Calculated properties

[an optimally tuned hybrid with spin-orbit coupling] NiAs-type BaO in P63/mmc: computed band gap = 4.39 eV; vs measured: BaO (Fm-3m): band gap = 3.95 eV
[r²SCAN] Cr₂Ga₃Si in P2: computed band gap = 0.00 eV
[HSE] BaYO(BO3) in Amm2: computed band gap = 5.43 eV
[r²SCAN] W₅Si in P4/nmm: computed band gap = 0.00 eV
[r²SCAN] Ta₂Ir₅Si in I4/mmm: computed band gap = 0.00 eV
[HSE] Na4IrO4 in I4/m: computed band gap = 2.39 eV
[r²SCAN] Mn₄BeAlB₄ in Pmma: computed band gap = 0.00 eV
[r²SCAN+U] ZnMnO₂ in Cm: computed band gap = 1.04 eV
[HSE] BaAgO2 in P4/mmm: computed band gap = 0.00 eV
[HSE] AlB₃O₆ in C2/c: computed band gap = 8.85 eV
[r²SCAN+rVV10] Y3S5 in P21/c: computed band gap = 1.16 eV
[r²SCAN] BaSrZrO₄ in P-1: computed band gap = 4.10 eV
[r²SCAN] LaSmSiO₅ in C2/c (remark: 4f levels left out): computed band gap = 4.93 eV
[HSE] Mg₃Al₃N₅ in R3m: computed band gap = 2.80 eV
[r²SCAN] W₂RuSi₃ in P3: computed band gap = 0.00 eV
[HSE] SrLa₂MnO₆ in Cmcm: computed band gap = 2.78 eV
[r²SCAN+U] NiInO3 in Cmcm: computed band gap = 0.00 eV
[r²SCAN] TbTiTaN₄ in P4/nmm (remark: 4f levels left out): computed band gap = 0.00 eV
[HSE] chalcopyrite CdSiAs₂: computed band gap = 1.44 eV; vs measured: band gap = 1.55 eV (chalcopyrite)
[an optimally tuned hybrid with spin-orbit coupling] tetragonal scheelite BiVO₄ in I4₁/a: computed band gap = 3.18 eV
[HSE06+D3] Tl6Se2S in P-3: computed band gap = 0.88 eV
[r²SCAN] Ba₂MgIrO₆ in P6₃mc: computed band gap = 0.85 eV
[HSE] K3MoN3 in Cmcm: computed band gap = 2.18 eV
[r²SCAN] Al₂Se₃ in Cc: computed band gap = 2.52 eV; vs measured: band gap = 3.1 eV (α, monoclinic)
[r²SCAN+rVV10] GaSiAsO5 in P21/c: computed band gap = 4.41 eV
[r²SCAN+U] FeMoF6 in C2/m: computed band gap = 1.05 eV
[r²SCAN] TiV₂N₃ in Immm: computed band gap = 0.00 eV
[HSE] ReBrCl3 in Pbca: computed band gap = 2.46 eV
[HSE] Zr₃P₆O₁₇F₈ in P2₁/m: computed band gap = 6.06 eV
[r²SCAN] Tl₂MoSe₄ in C2: computed band gap = 0.42 eV
[r²SCAN+rVV10] La₂AlWN₅ in Ima2: computed band gap = 1.11 eV
[HSE06+D3] Ti₂SeS₂ in C2/m: computed band gap = 0.00 eV